DFT results

| Crystal | Symmetry | Case | observed | Method | Volume [Å3/atom] |
|---|---|---|---|---|---|
| orthorhombic Ga4In4As7Sb | Amm2 | -2.4% uniaxial strain along [100] | - | PBEsol | 25.8 |
| AlB3N2As2 | Pmm2 | - | - | rev-vdW-DF2 | 13.6 |
| tetragonal Al3Ga2P5 | I-4m2 | at 1.5 GPa | - | PET-MAD-S 1.6 (machine-learned potential) | 20.0 |
| hexagonal Ge3Sn3N8 | P-6 | - | - | PBE | 14.7 |
| hexagonal AlNi7FePr3 | P6_3/mmc | - | - | PBE | 15.9 |
| cubic In | Fm-3m | - | In (I4/mmm): volume = 25.49 Å³/atom (diffraction) | PBEsol | 25.4 |
| wurtzite ZnO | P6_3mc | -0.8% uniaxial strain along [1-100] | unstrained ZnO (P63mc): volume = 11.90 Å³/atom (293 K, diffraction) | MACE-MPA-0 (machine-learned potential) | 12.4 |
| WS3 | Pm-3m | - | - | PBEsol | 24.9 |